When TiZrN₂ [P-6m2, no. 187] ((0001) plane strained biaxially by +1.5%, remaining dimensions unchanged) is calculated with PBEsol, the ⟨d_NN⟩ is 2.199 angstrom, the shortest center-to-vertex distance in the N coordination polyhedron is 2.180 angstrom and the longest N bond length in the first coordination shell is 2.256 angstrom.
When AlTi₄C₂As [P-6m2, no. 187] (+1% uniaxial deformation along [1-100]) is calculated with PBEsol, the volume per atom is 13 A^3/atom.
We ran PBEsol on HfSc₂SrO₆ [Imm2, no. 44] (biaxial ε_∥ = +1.5%, (001) plane) and found that its hole effective mass (harmonic mean over directions) is 1.254 mₑ, its elastic strain energy is 3.727 meV/atom and its average of the two in-plane principal stresses (tension taken as positive) is 3.145 GPa.
We ran vdW-DF2 on O'3-NaNiO2 [C2/m] (remark: not the ground state) and found that its largest local spin magnetic moment μ_spin is 0.699 μ_B. In experiments on it, the ordered moment is 1 μB (monoclinic Jahn-Teller distorted layered structure, powder, for Ni, neutron diffraction).
When ZrZnK₂S₄ [F-43m, no. 216] is calculated with SevenNet-0 (machine-learned potential), the volume per atom is 39 A^3/atom.
When Ti2ZrO6 [Immm] is calculated with SevenNet-0 (machine-learned potential), the volume per atom is 10 A^3/atom.
We ran MACE-MPA-0 (machine-learned potential) on cubic CsPbBr3 [Pm-3m] (-1.6% uniaxial strain along [111]) and found that its elastic strain energy is 0.430 meV/atom and its axial stress under uniaxial loading (tensile positive) is -0.198 GPa.
We ran PBEsol on VNbTi₂O₈ [Cmm2, no. 35] and found that its a is 6.529 angstrom, its cell parameter along the b axis is 6.563 angstrom, its cell length c is 5.919 angstrom, its density ρ is 4.813 g cm⁻³, its ⟨d_NN⟩ is 1.949 angstrom and its shortest center-to-vertex distance in the Nb coordination polyhedron is 1.969 angstrom.
We ran PET-OMAD-S (machine-learned potential) on SnSi₅ [Imm2, no. 44] (biaxial ε_∥ = -1%, (001) plane) (remark: without LO-TO splitting) and found that its highest-frequency Γ mode without LO–TO splitting is 494 cm-1.
We ran GFN1-xTB (tight binding) on anatase titanium dioxide (biaxial ε_∥ = -3%, (110) plane) (remark: doubtful) and found that its hole effective mass (harmonic mean over directions) is 1.382 mₑ. In experiments on unstrained TiO2 (anatase, I41/amd), the hole mass is 0.8 m_e.
We ran WC on a sheet of WSeO6 (remark: doubtful) and found that its workfunction is 8.9 eV.
We ran HSE06@PBE on an isolated sheet of Mo₂SSe₃ (remark: doubtful) and found that its ionisation energy is 5.4 eV.
We ran PBE on GaInPSb [Pm, no. 6] (biaxial ε_∥ = +0.75%, (001) plane) and found that its volume per atom is 28 A^3/atom.
When Ru₄GeSi₃ [R3, no. 146] ((0001) plane strained biaxially by +3%, remaining dimensions unchanged) is calculated with HSE06 (remark: doubtful), the computed E_gap is 0.6 eV.
We ran LDA on niobium digermanide (NbGe₂) [I4/mmm, no. 139] (pressurized to 9 GPa) and found that its D(E) averaged from about 0.2 eV below to about 0.2 eV above E_F is 0.291 states/eV per atom and its mean magnitude of the group velocity on the Fermi surface is 7.232 10⁵ m/s.
We ran PBE on SbIn2Bi3 [P-6m2] (+3% biaxial strain in the (10-10) plane) and found that its average of the two in-plane principal stresses (tension taken as positive) is 0.910 GPa.
We ran PBEsol on Al₄YInN₆ [P3m1, no. 156] and found that its volume per atom is 12 A^3/atom.
We ran PBE on AlGaSb₂ [P3m1, no. 156] and found that its volume per atom is 30 A^3/atom.
We ran PW91 on CsCl-type GaIr (lattice parameters set to IrAl values) (remark: doubtful: differences from other cells or methods may come from unequal k-meshes, smearings or other settings) and found that its isotropic shear modulus μ (Hill approximation) is 87.75 GPa, its E_Hill is 239.6 GPa, its c11 is 380.2 GPa, its c12 is 254.6 GPa, its c44 is 109.8 GPa and its ν_H is 0.365.
We ran MACE-MPA-0 (machine-learned potential) on SnTlPb₂Ti₁₂ [P-6m2, no. 187] and found that its volume per atom is 18 A^3/atom.
We ran Tersoff (force field) on SiGe [Pnma, no. 62] (+2% uniaxial deformation along [010]) and found that its elastic strain energy is 3.726 meV/atom and its axial stress under uniaxial loading (tensile positive) is 2.825 GPa.
We ran LAK on CrMoO₆ [Amm2, no. 38] (biaxial ε_∥ = -0.75%, (001) plane) and found that its computed E_gap is 1.9 eV.
When an isolated sheet of TiZrSe₂Te₂ (+1.5% equibiaxial in-plane strain) is calculated with PBE, the ⟨d_NN⟩ is 2.680 angstrom, the vertical distance between the top and bottom atoms is 3.333 angstrom, the shortest center-to-vertex distance in the Ti coordination polyhedron is 2.582 angstrom and the longest Ti bond length in the first coordination shell is 2.837 angstrom.
When Mg2CdZnSe4 [P4/mmm] is calculated with LDA (remark: doubtful), the D(E) averaged from about 0.2 eV below to about 0.2 eV above E_F is 0.133 states/eV per atom.
We ran PBE on InTe [Fm-3m] (-2% uniaxial strain along [001]) and found that its D(E) averaged from about 0.2 eV below to about 0.2 eV above E_F is 0.499 states/eV per atom, its mean magnitude of the group velocity on the Fermi surface is 9.118 10⁵ m/s and its axial stress under uniaxial loading (tensile positive) is -1.656 GPa.
We ran MACE-MPA-0 (machine-learned potential) on PtIrSi₂ [P2₁/m, no. 11] ((010) plane strained biaxially by +2%, remaining dimensions unchanged) and found that its elastic strain energy is 16.22 meV/atom and its average of the two in-plane principal stresses (tension taken as positive) is 8.219 GPa.
When VMnNi6 [Pmm2] (+4.5% shear strain between [010] and [100]) is calculated with PW91, the D(E) averaged from about 0.2 eV below to about 0.2 eV above E_F is 0.824 states/eV per atom, the spin polarisation in the vicinity of the Fermi level is 0.33 % and the largest local spin magnetic moment μ_spin is 2.917 μ_B.
We ran WC on an isolated sheet of Zn₂PBr (remark: doubtful) and found that its electron affinity (EA) is 3.9 eV.
When TaC [P63/mmc] is calculated with revPBE, the volume per atom is 13 A^3/atom. In experiments on TaC (Fm-3m), the volume is 11.04 Å³/atom (diffraction).
When MoWSe₄ [P-6m2, no. 187] (biaxial ε_∥ = -1%, (0001) plane) is calculated with rev-vdW-DF2, the m_e* is 0.49 mₑ.
When rutile vanadium dioxide (FM spin arrangement) is calculated with PBE, the formation energy per atom is -2.4 eV atom⁻¹. Experiment gives VO2 (tetragonal, P42/mnm) a formation enthalpy of -713 kJ/mol.
We ran PBE on beta-silicon carbide (pressurized to 2.5 GPa) and found that its volume per atom is 10 A^3/atom. When SiC (F-43m) at ambient pressure is measured, the volume is 10.35 Å³/atom (diffraction).